At the DFT-r2SCAN level, Cs2RbYF6 [Fm-3m] shows a volume of 22.5 Å³ per atom. When it is measured, the volume is 22.29 Å³/atom (diffraction).

At the DFT-PBE level, SiGeN2O [Cc] (+2% uniaxial strain along [100], other dimensions held) shows a mean distance to the nearest neighbour of 1.713 Å, a shortest distance from Ge to its first shell of neighbours of 1.791 Å and a longest distance from Ge to its first shell of neighbours of 1.853 Å.

According to PBE+D3(BJ), BiTeCl [P6₃mc, #186] (+3% biaxial strain in the (0001) plane) has a lowest optical phonon at the zone centre (negative if imaginary) of 18.81 cm⁻¹.

According to rigid-ion Morse (force field), ordered Zr₀.₅Ti₀.₅O₂ [Cmmm, #65] (+1.6% biaxial strain in the (100) plane, other dimensions held) has a lowest optical phonon at the zone centre (negative if imaginary) of 154.4 cm⁻¹.